Calculated properties

L10 FePt
functional: OFR2
spin contribution to the Fe magnetic moment: 3.06 μ_B
spin contribution to the Pt magnetic moment: 0.00 μ_B
expt.: ordered moment 2.8 μB (for Fe, by neutron diffraction, on a bulk sample)

half-Heusler ErPdSb
functional: LAK
polycrystalline shear modulus G: 46.3 GPa
E_iso: 118 GPa
isotropic Poisson ratio ν: 0.279
elastic stiffness c11: 140 GPa
elastic stiffness c12: 64.1 GPa
elastic stiffness c13: 64.1 GPa
expt.: Young's modulus 123 GPa (half-Heusler, polycrystal, spark plasma sintered, PEM)

TiMn₂ Laves phase
functional: optB86b-vdW
spin contribution to the Ti magnetic moment: 0.00 μ_B
spin contribution to the Mn magnetic moment: 0.00 μ_B

Ni3Sn-type Mg₃Cd
functional: SCAN
longitudinal sound velocity: 4.58 km s⁻¹
transverse acoustic velocity: 2.50 km s⁻¹
θD: 301 K
expt.: Debye temperature 290 K

MgTe2O5 [Pbcn]
functional: RPBE
lattice parameter a: 7.509 Å
b lattice parameter: 11.035 Å
lattice parameter c: 6.186 Å
expt.: a = 7.239, b = 10.658, c = 5.988 Å (295 K, diffraction, on the paper's own axes)

Fe₂B₂O₅ [P1̄], after r2SCAN+U structural relaxation
functional: G0W0 from HSE06 with spin-orbit coupling
calculated band-gap energy: 4.56 eV
expt.: band gap 3.6 eV (absorption edge from diffuse reflectance)

Cu2MnAl Heusler alloy [Fm-3m]
functional: revPBE
formation energy per atom: -0.14 eV per atom

wolframite InTaO₄ [P2/c]
functional: vdW-DF3-opt2
lattice parameter a: 4.851 Å
b lattice parameter: 5.827 Å
lattice parameter c: 5.186 Å
lattice angle β: 91.26 degrees
expt.: a = 4.832 Å (powder XRD, on the paper's own axes)